Crystal & Symmetry & Case & Functional & Computed band gap [eV] & experimental value \\
\hline
CdSiS3 & R-3 & on the lattice of ZnSiS3 & GW (G₀W₀@r2SCAN) & 2.4 & - \\
MgF2 & Pa-3 & at 4 GPa & DD-r2SCANH & 13.5 & MgF2 (P42/mnm) at ambient pressure: band gap 12.4 eV (reflectance) \\
YCuIn3 & #107 & - & HSEsol & 0.0 & - \\
Mg3Ga2O6 & #160 & (0001)-plane biaxial strain: -1.6% & r2SCANh & 4.3 & - \\